Calculated properties

Compound, Space group, Case, observed, Theory, Calculated band gap [eV]
CaZn2O3, "P3m1, no. 156", -, -, DFT-PBEsol, 1.17
MnFeSe2, P-4m2, -1.5% uniaxial strain along [001], -, r2SCAN+D3(BJ), 0.00
BiSeI, "P21/m, no. 11", (100)-plane biaxial strain: +0.5%, "unstrained BiSeI (Pnma): band gap 1.31 eV (single crystal, optical measurement)", DFT (LDA), 1.20
Ge3S2Te4, "P3m1, no. 156", (0001)-plane biaxial strain: +1%, -, DFT-HSE06, 0.00